{"compound": "BaPbHf2O6", "space_group": "#25", "method": "DFT (LDA)", "remark": "doubtful: it includes the strain energy of another functional's geometry", "formation energy from the elements [eV atom⁻¹]": -3.3}
{"compound": "TiMo3Se5Te3", "space_group": "#8", "system": "(100) biaxial strain, ε = +1.5%", "method": "r²SCAN+D3(BJ)", "a-axis lattice constant [angstrom]": 27.54, "unit cell dimension b [angstrom]": 3.386, "cell length c [angstrom]": 6.089, "density [g/cm³]": 6.662, "average nearest-neighbor distance ⟨dNN⟩ [angstrom]": 2.589, "shortest Mo–X distance (X in the first shell) [angstrom]": 2.530}
{"compound": "AuZnAs", "space_group": "P4/nmm", "method": "DFT-r2SCAN", "V/N [A^3/atom]": 19}
{"compound": "InGaSe2", "space_group": "#123", "method": "DFT-PBEsol", "bulk modulus [GPa]": 61}
{"compound": "Hf2TaS2Se4", "space_group": "P3m1", "system": "+1.6% uniaxial strain along [0001]", "method": "MS-PBEl", "density of states within about 0.2 eV of the Fermi energy [states/eV per atom]": 0.290}
{"compound": "InYAl2N4", "space_group": "#156", "system": "(0001) biaxial strain, ε = +3%", "method": "GW (G₀W₀@PBEsol)", "calculated band gap Eg [eV]": 2.2}
{"compound": "cubic PbMoO3", "method": "DFT-r2SCAN", "V/N [A^3/atom]": 13}
{"compound": "PbSi4C5", "space_group": "#8", "method": "GFN1-xTB (tight binding)", "bulk modulus [GPa]": 183}
{"compound": "TlVN2", "space_group": "#227", "method": "PET-MAD-S 1.6 (machine-learned potential)", "remark": "without LO-TO splitting", "highest optical phonon frequency at Γ [cm⁻¹]": 1032}
{"compound": "Co2PdAl4", "space_group": "#44", "method": "DFT-PBEsol", "density of states within about 0.2 eV of the Fermi energy [states/eV per atom]": 0.510, "Hill-averaged shear modulus GH [GPa]": 52.73, "Hill Young's modulus EH [GPa]": 141.0, "ν_VRH": 0.337, "longitudinal wave speed cL in a polycrystal [km/s]": 5.985, "polycrystalline shear wave velocity [km/s]": 2.966}
{"compound": "Hf3Mo2C2N3", "space_group": "#160", "system": "external pressure of 5 GPa", "method": "SevenNet-l3i5 (machine-learned potential)", "V/N [A^3/atom]": 11}
{"compound": "Zr3GaC", "space_group": "#63", "method": "MACE-MPA-0 (machine-learned potential)", "remark": "without LO-TO splitting", "highest optical phonon frequency at Γ [cm⁻¹]": 408}
{"compound": "Pd3Al", "space_group": "#221", "method": "BEEF-vdW", "density of states within about 0.2 eV of the Fermi energy [states/eV per atom]": 0.802, "average Fermi velocity [10⁵ m/s]": 3.410, "Hill-averaged shear modulus GH [GPa]": 49.22, "Hill Young's modulus EH [GPa]": 133.1, "elastic modulus C11 [GPa]": 183.3, "elastic modulus C12 [GPa]": 133.7}
{"compound": "C8H8OS2", "space_group": "#2", "system": "(001) biaxial strain, ε = +0.5%", "experimental value": "unstrained C8H8OS2 (P-1): volume = 10.56 Å³/atom (123 K, diffraction)", "method": "HSE06+D3(BJ)", "V/N [A^3/atom]": 10}
{"compound": "Cu3VSe2Te2", "space_group": "#160", "method": "DFT-HSE06", "density [g/cm³]": 5.525, "average nearest-neighbor distance ⟨dNN⟩ [angstrom]": 2.411, "a-axis lattice constant [angstrom]": 8.235, "cell length c [angstrom]": 20.10}
{"compound": "TiNBr", "space_group": "#166", "system": "in the unit cell of ZrNBr", "method": "MACE-MPA-0+D3(BJ) (machine-learned potential)", "remark": "doubtful: the result may have an error that comes from the set-up or the analysis", "elastic modulus C13 [GPa]": 4.27}
{"compound": "Zr3TiS8", "space_group": "#166", "system": "external pressure of 1 GPa", "method": "rev-vdW-DF2", "calculated lowest direct band-gap energy E_dir [eV]": 0.274}
{"compound": "Rb2GeClBr5", "space_group": "#107", "system": "(001) biaxial strain, ε = +0.8%", "method": "DFT (LDA)", "calculated band gap Eg [eV]": 0.9}
{"compound": "Y4HfRh5", "space_group": "P4/mmm", "system": "+0.5% uniaxial strain along [001]", "method": "PET-OMat-S (machine-learned potential)", "V/N [A^3/atom]": 20}
{"compound": "Rh4Pt6NiRu", "space_group": "#2", "system": "in the unit cell of Rh4Co6NiRu", "method": "DFT-r2SCAN", "calculated band gap Eg [eV]": 0.0}
{"compound": "Mg2CdZnS4", "space_group": "#156", "system": "(0001) biaxial strain, ε = +2.4%", "method": "evGW@r²SCAN", "calculated lowest direct band-gap energy E_dir [eV]": 3.719}
{"compound": "C5RuSe5", "space_group": "#15", "method": "SCAN+rVV10", "harmonic mean of the directional hole effective masses [m₀]": 1.053}
{"compound": "Ir3Pt2Ni", "space_group": "#12", "method": "MACE-MPA-0 (machine-learned potential)", "bulk modulus [GPa]": 307}
{"compound": "Mn3Si", "space_group": "Fm-3m", "system": "+1% biaxial strain in the (001) plane, other dimensions held", "experimental value": "unstrained Mn3Si (DO3, Fm-3m): ordered moment = 0.19 μB (for Mn, A,C site)", "method": "DFT-PBEsol", "remark": "doubtful", "density of states within about 0.2 eV of the Fermi energy [states/eV per atom]": 0.933, "average Fermi velocity [10⁵ m/s]": 1.794, "spin polarisation of the electronic states near the Fermi level [%]": 78.91, "highest spin moment of any atom [Bohr magnetons]": 2.352, "magnetocrystalline anisotropy per atom (positive favours an easy axis over an easy plane) [meV per atom]": -0.003, "E_MCA/V (easy axis positive) [MJ/m³]": -0.038}